delafossite AgInO2 (R-3m, no. 166), substitutional Li on the In site, 1 in 7
functional: SevenNet-0+D3(BJ) (machine-learned potential)
substitution energy E_sub: 1.79 eV

InBiS2 (C2/m), (010) surface, 5.6 Å film
functional: r2SCAN+SOC
CBM depth below vacuum: 4.56 eV

K5H4F (Immm, no. 71)
functional: LDA
remark: doubtful
hole conductivity effective mass (directional harmonic mean): 1.539 m_e

Hg2Zn3CdS2Se4 (P1, no. 1)
functional: HSE06
VRH shear modulus G: 22.78 GPa
aggregate Young's modulus Y (VRH): 60.52 GPa
energy of mixing ΔE_mix (reference states: HgZn2SSe2 and HgCd2SSe2, both in space group Cm): 2.265 meV/atom
Voigt-Reuss-Hill Poisson ratio ν_VRH: 0.329
longitudinal wave speed c_L in a polycrystal: 3.835 km/s
transverse sound velocity v_t of the polycrystalline aggregate: 1.938 km/s

LaCo4B4(001) surface (P42/n, no. 86), 3.8 Å film
functional: HSE06
calculated band-gap energy: 0.00 eV

Fe2Mo (P63/mmc), (10-10) surface, 4.0 Å film
functional: PBEsol
DOS near E_F (about ±0.2 eV): 1.365 states/eV per atom
DOS spin polarization near E_F: -12.97 %
maximum local spin moment: 2.489 μB

NbO2I (Pnma, no. 62), sheet, 1 layer
functional: rev-vdW-DF2
ionisation energy: 5.78 eV

Fe3GeTe2 (P63/mmc)
functional: r2SCAN+rVV10
DOS near E_F (about ±0.4 eV): 0.500 states/eV per atom
DOS spin polarization near E_F: -3.55 %
maximum local spin moment: 2.825 μB
experiment: ordered moment = 1.625 μB (for Fe, saturation moment per Fe at 0 K)